First-principles data

| formula | space group | system | functional | remark | result | experiment |
|---|---|---|---|---|---|---|
| TiHfPb$_{2}$O$_{6}$ | R3m, #160 | - | PBE+U | - | hole mass (harmonic mean over directions) 0.680 m_e; energy relative to the Imm2 structure -0.55 meV/atom | - |
| α-silicon nitride | - | +0.8% uniaxial strain along [11-20] | PBE | - | mean transverse strain -0.193 % | - |
| CO2 | P6222 | - | mBJ | - | calculated band gap 7.9 eV | - |
| LiInSe$_{2}$ (LISe) | Pna2$_{1}$, #33 | -2% biaxial strain in the (010) plane | PBEsol | - | longest distance from In to its first shell of neighbours 2.587 Å; strain normal to the (010) plane 2.270 % | - |
| MoSb | P-6m2 | - | LDA | - | volume 19 Å³ per atom | - |
| BiHfSrKO$_{6}$ | F-43m, #216 | +1.5% biaxial strain in the (111) plane | BLYP | doubtful | mean electron effective mass 0.36 electron masses | - |
| B2 tin antimonide | - | - | PBEsol | - | volume 26 Å³ per atom | SnSb (Fm-3m): volume 28.79 Å³/atom (diffraction) |
| HfTi$_{3}$CN$_{3}$ | R3m, #160 | +1% biaxial strain in the (0001) plane | optB88-vdW | - | volume 10 Å³ per atom | - |
| CdAu$_{2}$Pt$_{4}$Li | Pmmm, #47 | - | PET-MAD-S 1.6 (machine-learned potential) | without LO-TO splitting | highest zone-center phonon frequency 395 cm⁻¹ | - |
| InSc$_{2}$YN$_{4}$ | I4/mmm, #139 | - | PBEsol | doubtful | mean electronic relative permittivity 10.41 | - |
| Zn$_{4}$CdS$_{5}$ | I-4m2, #119 | - | LDA | - | elastic constant C13 69.03 GPa; elastic constant C33 111.5 GPa; elastic constant C44 43.31 GPa; Poisson's ratio (Hill average) 0.327; longitudinal speed of sound in a polycrystal 5.262 km/s; transverse speed of sound in a polycrystal 2.667 km/s | - |
| TiGeSi2O8 | Immm | +2% biaxial strain in the (100) plane | MACE-MPA-0 (machine-learned potential) | - | volume 9 Å³ per atom | - |
| Ga$_{3}$Ni$_{9}$C | P4/mmm, #123 | - | PET-OMat-S (machine-learned potential) | without LO-TO splitting | highest zone-center phonon frequency 676 cm⁻¹ | - |
| Al$_{3}$InN$_{4}$ | P3m1, #156 | - | MACE-MPA-0 (machine-learned potential) | - | volume 12 Å³ per atom | - |
| Mn4HgPb | P-6m2 | -2.4% biaxial strain in the (10-10) plane | PBEsol | - | lattice constant c 5.329 Å; density 10.98 g/cm³; mean distance to the nearest neighbour 2.602 Å; shortest distance from Hg to its first shell of neighbours 2.617 Å; longest distance from Hg to its first shell of neighbours 2.951 Å; strain normal to the (10-10) plane 1.934 % | - |
| Al$_{2}$CuNi | P4/mmm, #123 | - | PBEsol | - | density of states within about 0.2 eV of the Fermi level 0.223 states/eV per atom; mean Fermi velocity 9.280 10⁵ m/s | - |
| TaVS8 | P422 | on the lattice of TaNbS8 | PBE | - | mean distance to the nearest neighbour 2.283 Å; mean distance from the V site to its 8 nearest neighbours 2.512 Å | - |
| ZnHg$_{4}$S$_{5}$ | R3m, #160 | -0.8% biaxial strain in the (10-10) plane | Stillinger-Weber (force field) | - | energy relative to the unstrained cell 1.100 meV/atom; mean in-plane stress, positive in tension -0.929 GPa | - |
| AlZnMn$_{2}$ | P4/mmm, #123 | +0.8% uniaxial strain along [001] | PET-OMat-S (machine-learned potential) | - | energy relative to the unstrained cell 0.321 meV/atom; uniaxial stress, positive in tension 0.873 GPa | - |
| ZnMgO$_{2}$ | P-4m2, #115 | +2.4% biaxial strain in the (100) plane, other dimensions held | RPBE | - | energy relative to the unstrained cell 9.885 meV/atom; mean in-plane stress, positive in tension 5.768 GPa | - |
| Nb$_{2}$YKO$_{6}$ | P4/mmm, #123 | - | r²SCAN | - | volume 13 Å³ per atom | - |
| Cr$_{2}$NbSi$_{6}$ | C222, #21 | +2% biaxial strain in the (001) plane, other dimensions held | PBEsol | - | density of states within about 0.2 eV of the Fermi level 0.436 states/eV per atom; energy relative to the unstrained cell 13.82 meV/atom; mean in-plane stress, positive in tension 8.313 GPa | - |
| SiGe$_{7}$ | P-43m, #215 | +2% biaxial strain in the (110) plane, other dimensions held | r²SCAN | - | energy relative to the unstrained cell 10.62 meV/atom; mean in-plane stress, positive in tension 3.514 GPa | - |
| GeZrTa2O8 | P-4m2 | on the lattice of HfZrTa2O8 | PBE | - | calculated smallest direct gap 0.429 eV | - |